DFT results

Calculations on K₃ErI₆ [#225] with PBEsol yield a density of states N(E) averaged over approximately EF ± 0.2 eV of 0.940 states/eV per atom, a DOS spin polarization near EF of -91.95 % and a maximum local spin moment of 2.674 μB.

In the lab, TiO2 (P42/mnm) shows a volume of 10.40 Å³/atom (diffraction). With PBE, we obtain for TiO2 [P42/nmc] (remark: doubtful) a volume of 10.2 A^3/atom.

Calculations on AgAuBi₂ [#71] with MACE-MPA-0 (machine-learned potential) yield a min. optical phonon freq. at Γ (imag. as negative) of 38.89 cm-1.

With PBE, we obtain for half-Heusler NiZnSb (keeping the NiMnSb lattice) a magnetic moment of 0.00 Bohr magnetons per atom.